DFT results

Hf2MoPd (P4/mmm), (110) surface, 7.0 Å film by HSE → work function 4.15 eV
K₃OBr (No. 127), (100) surface, 18.2 Å slab by r²SCAN+D3(BJ)-ATM → computed smallest direct gap 0.886 eV
AlRh₄Ca₂Si₃ (No. 21), point defect Sb_{Si} (4-fold site), 1/9 substitution by MS-PBEl (remark: doubtful: it includes the strain energy of another functional's geometry) → substitution energy 0.17 eV
Ni₃CoFe₂ (No. 65), (100) surface, 3.5 Å slab by MEAM (force field) → surface energy 2.08 J/m2
NbTa₂TiC₄ (No. 123), neutral point defect Ta_{Nb}, 32-atom cell, μi = μi(pure element) by MACE-MPA-0 (machine-learned potential) → formation energy -0.25 eV
Mn₂TiSb (No. 225), neutral point defect Vac_{Sb}, 32-atom supercell by BEEF-vdW (remark: doubtful) → density of states within about 0.4 eV of the Fermi level 0.757 states/eV per atom, spin polarisation near the Fermi level -30.17 %, net spin moment of the cell 36.9 μB, largest spin moment on one atom 3.132 μB
Ni₂Co₃Rh (No. 156), (11-20) surface, 7.6 Å slab by SevenNet-l3i5 (machine-learned potential) → surface energy 2.27 J/m2
V4SbSe8 (F-43m), (001) surface, 15.3 Å film by optPBE-vdW → density of states within about 0.2 eV of the Fermi level 0.542 states/eV per atom, spin polarisation near the Fermi level 77.87 %, largest spin moment on one atom 1.903 μB
TiNb₂C₃ (No. 12), (010) surface, 4.7 Å slab by r²SCAN+D3(BJ) → work function 3.88 eV
In₅Zn₂Zr₃Hf (No. 6) by r²SCAN → bulk modulus 99 GPa
Ti₃Hf₂Ge₄ (No. 14), (010) surface, 6.8 Å slab by r²SCAN+SOC → density of states within about 0.2 eV of the Fermi level 0.838 states/eV per atom
CrHf₂N₃ (No. 71) by HSEsol → density of states within about 0.2 eV of the Fermi level 0.173 states/eV per atom, spin polarisation near the Fermi level -12.06 %, largest spin moment on one atom 2.946 μB
TiZrGe (No. 189) by OFR2 (remark: doubtful: it includes the strain energy of another functional's geometry) → energy of mixing from Zr2Ge and Ti2Ge in the P-62m structure 154.7 meV/atom
BiRb₃, (110) film, ~10 Å thick by HSE (remark: doubtful) → electron affinity 2.55 eV
CaH₂F₄ (No. 70), (010) surface, 10.1 Å slab by DFT-LDA (remark: doubtful: it includes the strain energy of another functional's geometry) → surface energy 0.66 J/m2
chalcopyrite MgSiP₂, point defect Bi_{Si}, 1/10 substitution by WC → net spin moment of the cell 0.963 μB, largest spin moment on one atom 0.138 μB
ordered Cd₀.₈Zn₀.₂Te (No. 82) by vdW-DF3-opt2 → computed widest gap near the Fermi level 0.705 eV, computed gap between filled and empty levels 0.705 eV [measured: Cd0.8Zn0.2Te (alloy, F-43m): band gap 1.57 eV (300 K, optical transmission cut-on)]
Zn₄Ca₃ (No. 71), (010) surface, 11.1 Å slab by r²SCAN → work function 3.17 eV
Au₃Rb₂CsSbAs (No. 160) by HSE → shear modulus (Hill average) 7.47 GPa, Young's modulus (Hill average) 19.65 GPa, energy of mixing from CsRb2Au3As2 and CsRb2Au3Sb2 in the R-3m structure 1.734 meV/atom, Poisson's ratio (Hill average) 0.316, longitudinal speed of sound in a polycrystal 2.037 km/s, transverse speed of sound in a polycrystal 1.056 km/s
ordered ScPtGa₁.₅Al₀.₅ (No. 8), (010) surface, 4.2 Å slab by r²SCAN+SOC (remark: doubtful: it includes the strain energy of another functional's geometry) → surface energy 1.62 J/m2
Pd₈SbTe₂ (No. 12) by PBEsol+DMFT → largest lasting moment of a d shell in the paramagnet 0.022 μB, largest instantaneous moment of a d shell 0.690 μB, mass enhancement of the quasiparticles 1.040
ordered Cd₀.₂₅Zn₀.₇₅S (No. 8) by DFT-LDA → computed band gap 1.42 eV [measured: Cd0.25Zn0.75S (alloy, P63mc): band gap 3.2 eV (film, optical absorption)]
AlAg₅ (No. 164), (11-20) surface, 8.7 Å slab by HSE (remark: doubtful) → density of states within about 0.2 eV of the Fermi level 0.332 states/eV per atom
Al3Ga5N4P4 (P1) by HSE → volume 15.1 Å³/atom
Al₅InAs₆ (No. 146), neutral point defect Vac_{Al} (site 1 of 3), 24-atom supercell by GGA-PBEsol → computed widest gap near the Fermi level 0.918 eV, computed gap between filled and empty levels 0.000 eV
AgYCaS₃ (No. 11), (100) surface, 14.6 Å slab by GGA-PBEsol → surface energy 0.90 J/m2
TiHf₂SiO₈ (No. 119), point defect Al_{Si}, 1/4 substitution by r²SCAN → lattice constant a 6.682 Å, lattice constant c 6.214 Å, mean distance from the doped site to its 4 nearest neighbours 1.746 Å, change in volume per atom 0.849 %
Ga₂ZnAuSc₄ (No. 166), point defect Cd_{Zn}, 1/4 substitution by HSE → density of states within about 0.4 eV of the Fermi level 0.446 states/eV per atom
Ni₃GeTe₂ (No. 194), sheet, 1 monolayer by r²SCAN+rVV10 → formation energy -0.19 eV/atom
ordered Ga₀.₁₂₅Al₀.₈₇₅As (No. 38), neutral point defect Vac_{Al} (site 2 of 4), 64-atom cell, μi = μi(pure element) by GGA-PBEsol (remark: doubtful) → formation energy 4.15 eV
In₂Ag₃Au₈ (No. 65), neutral point defect Hᵢ, 26-atom cell, μi = μi(pure element) by rev-vdW-DF2 (remark: doubtful: it includes the strain energy of another functional's geometry) → formation energy 0.63 eV
MoZr₃C₂N₂ (No. 8), (010) surface, 4.8 Å slab by HSE → work function 3.17 eV